DFT results

Experiment gives BaAg2GeS4 (I-42m) a = 6.828 Å (tetragonal) and a density of 4.93 g/cm³ (tetragonal, calculated from X-ray cell). r2SCAN gives BaAg2GeS4 (space group I-42m) a lattice constant a of 6.825 Å, a lattice constant c of 8.125 Å, a density of 4.861 g/cm³, a mean distance to the nearest neighbour of 2.444 Å and a mean distance from S to its nearest neighbour of 2.219 Å.
PBEsol predicts that Mn at the Cr position (next to 3 Al and 9 Cr) in alpha-Cr5Al8 (space group R3m) (1/10 substitution) has a lattice constant a of 12.71 Å, a lattice constant c of 7.683 Å, a mean distance from the doped site to its 12 nearest neighbours of 2.472 Å and a change in volume per atom of -0.524 %.
r²SCAN+D3(BJ) predicts that TaSn2Pt2Se10 (space group P-3m1) has a lattice constant a of 3.719 Å and a lattice constant c of 29.36 Å.
PBEsol predicts that Sn at the Ni position in L10 NiFe (with 6.25% tin) has a lattice constant a of 2.482 Å, a lattice constant c of 3.585 Å, a mean distance from the doped site to its 12 nearest neighbours of 2.589 Å and a change in volume per atom of 2.426 %.
r2SCAN gives Ca at the Sc position (8-fold site) in Sc5Si3 (space group P63/mcm) (1/30 substitution) a lattice constant a of 7.906 Å, a lattice constant c of 5.870 Å, a mean distance from the doped site to its 8 nearest neighbours of 2.935 Å and a change in volume per atom of 1.103 %.
r2SCAN gives Mg at the Sr position in orthorhombic SrSnO3 (space group Pnma) (1/8 substitution) a lattice constant a of 5.684 Å, a lattice constant b of 8.079 Å, a lattice constant c of 5.671 Å, a mean distance from the doped site to its 8 nearest neighbours of 2.604 Å and a change in volume per atom of -1.770 %.
r2SCAN gives Ga at the Sn position (site 2 of 2) in SnSi3 (space group P-4m2) (1/6 substitution) a lattice constant a of 3.992 Å, a lattice constant c of 17.31 Å, a mean distance from the doped site to its 4 nearest neighbours of 2.425 Å and a change in volume per atom of -1.963 %.
In the lab, Ta9Ni2S6 (P-62m) shows a = 10.134, c = 3.37 Å. r2SCAN gives Ta9Ni2S6 (space group P-62m) a lattice constant a of 10.14 Å and a lattice constant c of 3.386 Å.
r2SCAN predicts that Mo substituting for Cu in delafossite CuInO2 (space group R-3m) (1 in 7) has a lattice constant a of 3.302 Å, a lattice constant c of 17.69 Å, a mean distance from the doped site to its 2 nearest neighbours of 2.086 Å and a change in volume per atom of 1.215 %.
r²SCAN+D3(BJ) gives HfTiS2Se2 (space group P3m1) a lattice constant a of 3.591 Å and a lattice constant c of 23.83 Å.
r2SCAN predicts that As at the O position (site 2 of 3) in BaSn2O3 (space group Pca21) (1/12 substitution) has a lattice constant a of 10.17 Å, a lattice constant b of 8.619 Å, a lattice constant c of 5.923 Å, a mean distance from the doped site to its 2 nearest neighbours of 2.572 Å and a change in volume per atom of 5.899 %.
r2SCAN predicts that P at the O position (next to 1 Hf and 2 Nb) in HfNb2VO8 (space group Cmmm) (1/16 substitution) has a lattice constant a of 6.610 Å, a lattice constant b of 7.244 Å, a lattice constant c of 6.245 Å, a mean distance from the doped site to its 3 nearest neighbours of 2.386 Å and a change in volume per atom of 7.322 %.
HSE06 predicts that BaSrTe2 (space group P4/mmm) has a lattice constant a of 4.868 Å, a lattice constant c of 6.882 Å, a density of 4.890 g/cm³, a mean distance to the nearest neighbour of 3.441 Å and a shortest distance between two atoms of 3.441 Å.
When PbBAsO5 (P31) is measured, a = 7.122, c = 6.935 Å (single crystal, single-crystal X-ray diffraction). r2SCAN gives PbBAsO5 (space group P31) a lattice constant a of 7.163 Å and a lattice constant c of 6.942 Å.
r2SCAN gives Cu at the Zn position in Sc4AuZnGa2 (space group R-3m) (1/4 substitution) a lattice constant a of 4.733 Å, a lattice constant c of 23.22 Å, a mean distance from the doped site to its 8 nearest neighbours of 2.875 Å and a change in volume per atom of -0.501 %.
r2SCAN gives Pb at the Ag position in LiAgGa2S4 (space group I-4) (1/4 substitution) a lattice constant a of 5.796 Å, a lattice constant c of 10.32 Å, a mean distance from the doped site to its 4 nearest neighbours of 2.801 Å and a change in volume per atom of 4.513 %.
r2SCAN predicts that Hf at the Ti position (next to 4 Ir, 4 Rh and 4 Ti) in Ti3IrRh2 (space group P4/mmm) (1/12 substitution) has a lattice constant a of 2.954 Å, a lattice constant c of 10.30 Å, a mean distance from the doped site to its 12 nearest neighbours of 2.849 Å and a change in volume per atom of 1.432 %.
r2SCAN predicts that Pb at the In position in InBiO2 (space group R-3m) (1/7 substitution) has a lattice constant a of 3.385 Å, a lattice constant c of 20.71 Å, a mean distance from the doped site to its 6 nearest neighbours of 2.468 Å and a change in volume per atom of 1.919 %.
r2SCAN predicts that Co at the Pt position (site 2 of 3) in La3Pt4 (space group R-3) (1/16 substitution) has a lattice constant a of 13.88 Å, a lattice constant c of 5.832 Å, a mean distance from the doped site to its 8 nearest neighbours of 2.949 Å and a change in volume per atom of -0.758 %.
r2SCAN predicts that Mg at the Si position in α-Ti3C2Si (1/8 substitution) has a lattice constant a of 3.074 Å, a lattice constant c of 17.89 Å, a mean distance from the doped site to its 6 nearest neighbours of 2.813 Å and a change in volume per atom of 1.308 %.
HSE06 gives Rb at the K position in K2Te3 (space group Pnma) (1/24 substitution) a lattice constant a of 16.15 Å, a lattice constant b of 10.28 Å, a lattice constant c of 4.733 Å, a mean distance from the doped site to its 8 nearest neighbours of 3.778 Å and a change in volume per atom of 0.378 %.
r2SCAN predicts that MgCd6Se6Te (space group R3m) has a lattice constant a of 4.369 Å and a lattice constant c of 74.81 Å.
r2SCAN predicts that B at the C position (site 1 of 2) in Ti4C3As (space group P63/mmc) (with 5.56% boron) has a lattice constant a of 3.148 Å, a lattice constant c of 21.92 Å, a mean distance from the doped site to its 6 nearest neighbours of 2.222 Å and a change in volume per atom of 0.515 %.
HSE06 predicts that C at the Si position (7-fold site) in Fe3Al2Si3 (space group P-1) (with 16.7% carbon) has a lattice constant a of 4.451 Å, a lattice constant b of 6.259 Å, a lattice constant c of 7.268 Å, a mean distance from the doped site to its 7 nearest neighbours of 2.255 Å and a change in volume per atom of -3.370 %.